Simulation summary

formula & space group & system & theory & remark & result & lab value \\
\hline
ScGa2BN4 & P3m1, No. 156 & using the Ga2AlBN4 cell parameters & rev-vdW-DF2 & - & mean nearest-neighbor separation 1.769 Å; Sc-site bond length averaged over the 3 nearest neighbours 2.007 Å & - \\
FeB-type TiSi & Pnma & +2% uniaxial strain along [010] & DFT (LDA) & - & cell parameter a 6.350 Å; unit cell dimension b 3.665 Å; c 4.918 Å; volumetric mass density 4.407 g/cc; mean nearest-neighbor separation 2.462 Å; smallest first-neighbour distance of silicon 2.398 Å & TiSi (Pnma): a = 6.55, b = 3.64, c = 4.99 Å (published cell of synthetic TiSi, on the paper's own axes); unstrained TiSi (FeB type, Pnma): density 4.34 g/cm³ \\
TaBiPb2O6 & Amm2, No. 38 & - & HSE06@PBE & - & computed Eg (direct) 2.862 eV & - \\
NiPd & R-3m, No. 166 & - & MACE-MPA-0 (machine-learned potential) & - & cell volume per atom 13 Å³ per atom & - \\
Ti3HfSi4 & P2_1/m, No. 11 & ordered, space group P21/m, 40% unlike pairs & DFT-PBEsol & - & electronic DOS in a window of about ±0.4 eV centered on the Fermi energy 0.390 states/eV per atom & - \\
Cu3AsSe4 & I-42m & -1.5% uniaxial strain along [001] & DFT-PBEsol & - & mean strain normal to the load axis 0.594 % & - \\
VNb2TaO10 & Amm2, No. 38 & - & PET-OMat-S (machine-learned potential) & without LO-TO splitting & ω_max(Γ) 957 1/cm & - \\
Hg6S3Se2Te & P3m1, No. 156 & - & Stillinger-Weber (force field) & - & lowest Γ-point phonon frequency excluding acoustic modes (imaginary reported as negative) 22.38 1/cm & - \\
Pd3Co3FeMn & Pmmm, No. 47 & - & DFT-PBE & - & magnetic moment 1.4 μ_B/atom & - \\
Na2H2OSe & Pm & at 8 GPa & DFT-PBE & - & hole eff. mass (directional harmonic avg.) 0.732 m₀ & - \\
Al3Ag & P4/mmm, No. 123 & - & DFT-PBE & without LO-TO splitting & ω_max(Γ) 285 1/cm & - \\
AlWCO & P3m1 & on the lattice of AlWCN & DFT-PBEsol & - & computed electronic band gap 0.0 eV & - \\
Ge2Bi2SeSTe3 & Cm, No. 8 & under 8 GPa & DFT-PBEsol & - & cell parameter a 12.74 Å; unit cell dimension b 5.647 Å; c 8.814 Å; volumetric mass density 7.844 g/cc; mean nearest-neighbor separation 2.681 Å; smallest first-neighbour distance of germanium 2.408 Å & - \\
HgCu2Ni & P4/mmm, No. 123 & - & DFT-r2SCAN & - & lowest Γ-point phonon frequency excluding acoustic modes (imaginary reported as negative) 100.5 1/cm & - \\
InY2As3 & P-6m2, No. 187 & using the Y2GaAs3 cell parameters & DFT-PBE & - & electronic DOS in a window of about ±0.2 eV centered on the Fermi energy 0.204 states/eV per atom & - \\
Ge3SnS2Te2 & P4/mmm & at 1 GPa & DFT-PBEsol & - & cell volume per atom 24 Å³ per atom & - \\
MoTiTe4 & - & two-dimensional crystal, uniaxially strained by -1% along a shortest lattice vector & DFT-PBEsol & - & transverse in-plane strain ε_trans 0.050 % & - \\
LiNaO2 & P4/mmm & - & DFT-PBEsol & - & cell volume per atom 11 Å³ per atom & - \\
ZrSiCSn & Pmm2, No. 25 & using the GeSiCSn cell parameters & DFT-PBE & - & electronic DOS in a window of about ±0.2 eV centered on the Fermi energy 0.703 states/eV per atom; mean Fermi velocity ⟨vF⟩ 3.150 10⁵ m/s & - \\
B2 HgLa & - & - & PBEsol+SOC & - & electronic DOS in a window of about ±0.2 eV centered on the Fermi energy 1.361 states/eV per atom; mean Fermi velocity ⟨vF⟩ 3.272 10⁵ m/s & - \\
Ti2CuScO6 & I-42m, No. 121 & - & DFT-r2SCAN & - & computed Eg (direct) 0.926 eV & - \\
Cu4TiS4 & I-42m & -3% biaxial strain in the (001) plane & DFT (LDA) & - & E_strained − E_unstrained 12.66 meV per atom; mean in-plane stress (negative in compression) -4.245 GPa & - \\
Ga2GeSiO7 & Cm, No. 8 & - & DFT-PBEsol & - & lowest Γ-point phonon frequency excluding acoustic modes (imaginary reported as negative) -45.32 1/cm; mean high-frequency relative permittivity 3.644; long-wavelength index of refraction (isotropic average) 1.909 & - \\
GeSi5 & I-4m2, No. 119 & - & GFN1-xTB (tight binding) & - & lowest Γ-point phonon frequency excluding acoustic modes (imaginary reported as negative) 95.89 1/cm & - \\
rhombohedral Al4C3 & R-3m & -3% biaxial strain in the (0001) plane & DFT (LDA) & - & computed electronic band gap 1.2 eV & unstrained Al4C3 (R-3m): band gap 3.0 eV (approximate value) \\
BaSr2Ti3O9 & P4/mmm & - & DFT-PBEsol & - & cell volume per atom 12 Å³ per atom & - \\
Cr2YSbO6 & C2/c, No. 15 & - & PBE+U & - & maximum local spin moment 3.720 μ_B & - \\
Ni3Pt & Pm-3m, No. 221 & using the MnNi3 cell parameters & MACE-MPA-0 (machine-learned potential) & - & VRH shear modulus G 124.2 GPa; Hill Young's modulus EH 329.6 GPa; C11 422.8 GPa; C12 263.1 GPa; C44 167.1 GPa & - \\
HfC & P3m1, No. 156 & - & DFT-PBEsol & - & computed electronic band gap 0.0 eV & - \\
HfZrV2Si2Ge2 & Pmm2 & -2.25% uniaxial strain along [001] & DFT-PBEsol & doubtful & E_strained − E_unstrained 1.451 meV per atom & - \\
N-phase NbNaO3 & - & -1.5% uniaxial deformation along [0001] & DFT-PBE & - & mean strain normal to the load axis 0.336 % & - \\
NbHf3N4 & R-3m, No. 166 & -1% isotropic strain within the (0001) plane & DFT-PBE & doubtful & electronic DOS in a window of about ±0.2 eV centered on the Fermi energy 0.346 states/eV per atom & - \\